When AuCu3-type YSn3 in Pm-3m, cubic is calculated with PBE (remark: doubtful), the near-Fermi-level density of states (DOS, window half-width ≈ 0.2 eV) is 0.509 states/eV per atom.
When tetragonal ordered Ta0.5Nb0.5S4 in P422, tetragonal ([100], [001] shear strain component = +1.2%) is calculated with PBEsol, the near-Fermi-level density of states (DOS, window half-width ≈ 0.2 eV) is 0.246 states/eV per atom, the strain energy is 0.345 meV/atom and the shear stress is 0.505 GPa.
We ran LDA+U on hexagonal NbAu2 in P6/mmm, hexagonal (at p = 3 GPa) and found that its near-Fermi-level density of states (DOS, window half-width ≈ 0.2 eV) is 0.298 states/eV per atom.
When trigonal ordered NiSe0.5Te0.5 in P-3m1, trigonal (lattice fixed to that of Cr2SeTe) is calculated with PW91 (remark: doubtful), the near-Fermi-level density of states (DOS, window half-width ≈ 0.2 eV) is 1.046 states/eV per atom.
When monoclinic Ti3PtSi4 in Pm, monoclinic (uniaxially strained by -1.5% along [001]) is calculated with r²SCAN, the near-Fermi-level density of states (DOS, window half-width ≈ 0.2 eV) is 0.566 states/eV per atom, the strain energy is 1.041 meV/atom and the uniaxial stress (+ tensile, − compressive) is -1.340 GPa.
When hexagonal InTe in P6_3/mmc, hexagonal is calculated with PBE+D3(BJ), the near-Fermi-level density of states (DOS, window half-width ≈ 0.2 eV) is 0.318 states/eV per atom, the average Fermi velocity is 8.253 10⁵ m/s, the shear modulus (VRH average) is 22.20 GPa, the Young's modulus (Voigt–Reuss–Hill average) is 57.14 GPa, the energy relative to the R3m phase is -10.97 meV/atom and the ν (Hill average) is 0.287.
We ran LDA on hexagonal NbReS2Se2 in P-6m2, hexagonal (uniaxially strained by -1% along [1-100]) and found that its near-Fermi-level density of states (DOS, window half-width ≈ 0.2 eV) is 0.719 states/eV per atom.
When HfTiN in Cmmm (-3% biaxial strain in the (100) plane, other dimensions held) is calculated with optB88-vdW, the near-Fermi-level density of states (DOS, window half-width ≈ 0.2 eV) is 0.441 states/eV per atom, the strain energy is 43.69 meV/atom and the average in-plane stress (σxx + σyy)/2 (tensile > 0) is -18.27 GPa.
When WSbI in P-6m2 (on the lattice of WBiI) is calculated with r2SCAN+rVV10, the near-Fermi-level density of states (DOS, window half-width ≈ 0.2 eV) is 0.922 states/eV per atom.
We ran LDA on monoclinic TaNbN in Cm, monoclinic (biaxially strained by +4.5% in the (001) plane) and found that its near-Fermi-level density of states (DOS, window half-width ≈ 0.2 eV) is 0.422 states/eV per atom.
We ran PBEsol on rhombohedral TiNbS4 in R-3m, rhombohedral and found that its near-Fermi-level density of states (DOS, window half-width ≈ 0.2 eV) is 0.598 states/eV per atom.
We ran PBEsol on RuCo2Cu in C2/m (+3.6% uniaxial strain along [010], other dimensions held) (remark: not the ground state) and found that its near-Fermi-level density of states (DOS, window half-width ≈ 0.2 eV) is 1.516 states/eV per atom, its average Fermi velocity is 2.066 10⁵ m/s, its near-EF spin polarization is -11.69 %, its largest local spin magnetic moment μ_spin is 1.305 μB and its uniaxial stress (+ tensile, − compressive) is 11.67 GPa.
We ran r²SCAN on orthorhombic TiNbGe4 in F222, orthorhombic (at p = 10 GPa) and found that its near-Fermi-level density of states (DOS, window half-width ≈ 0.2 eV) is 0.282 states/eV per atom.
When rock-salt HfN in Fm-3m is calculated with optB88-vdW, the near-Fermi-level density of states (DOS, window half-width ≈ 0.2 eV) is 0.300 states/eV per atom, the average Fermi velocity is 11.08 10⁵ m/s, the shear modulus (VRH average) is 155.6 GPa, the Young's modulus (Voigt–Reuss–Hill average) is 393.0 GPa, the stiffness matrix element C11 is 606.2 GPa and the stiffness matrix element C12 is 110.8 GPa. When HfN (Fm-3m) is measured, the shear modulus is 141 GPa (isotropic average), the Young's modulus is 530 GPa (fcc), the C11 is 679 GPa (295 K, neutron scattering) and the C12 is 119 GPa (295 K, neutron scattering).
We ran PBEsol on rhombohedral Os2CdZn4Ga in R-3m, rhombohedral (at p = 8 GPa) and found that its near-Fermi-level density of states (DOS, window half-width ≈ 0.2 eV) is 0.372 states/eV per atom.
When a 2D sheet of WTe2 is calculated with rev-vdW-DF2, the near-Fermi-level density of states (DOS, window half-width ≈ 0.2 eV) is 0.162 states/eV per atom.